Computed values

21H-SiC (P3m1, no. 156) ((0001)-plane biaxial strain: -1.5%) was studied in EDIP (force field), where its atomic volume equals 10.1 A^3/atom. In experiments on unstrained SiC (24-layer polytype, R3m), the volume is 10.37 Å³/atom (diffraction).

SrZrFe4Ge4 (C2/m) (spins ferromagnetic) was studied in PBEsol, where its atomic volume equals 16.1 A^3/atom.

Within PBEsol, Ti5C4N (Immm, no. 71) ((010)-plane biaxial strain: +0.75%) is found to have an atomic volume of 9.9 A^3/atom.

Within SevenNet-l3i5 (machine-learned potential), Rb3TeO3F3 (R3) is found to have an atomic volume of 20.0 A^3/atom.

CdMnTe2 (Cm, no. 8) ((001)-plane biaxial strain: +2%) was studied in r²SCAN, where its atomic volume equals 34.2 A^3/atom.

Within r²SCAN, Al4BN4P (R3m, no. 160) (pressure: 1 GPa) is found to have an atomic volume of 10.9 A^3/atom.

Within SevenNet-l3i5+D3(BJ) (machine-learned potential), Sc2Si4O11 (P-1) is found to have an atomic volume of 14.6 A^3/atom.

tetragonal KNbO3 was studied in LDA, where its atomic volume equals 12.4 A^3/atom. In experiments on it, the volume is 12.98 Å³/atom (diffraction).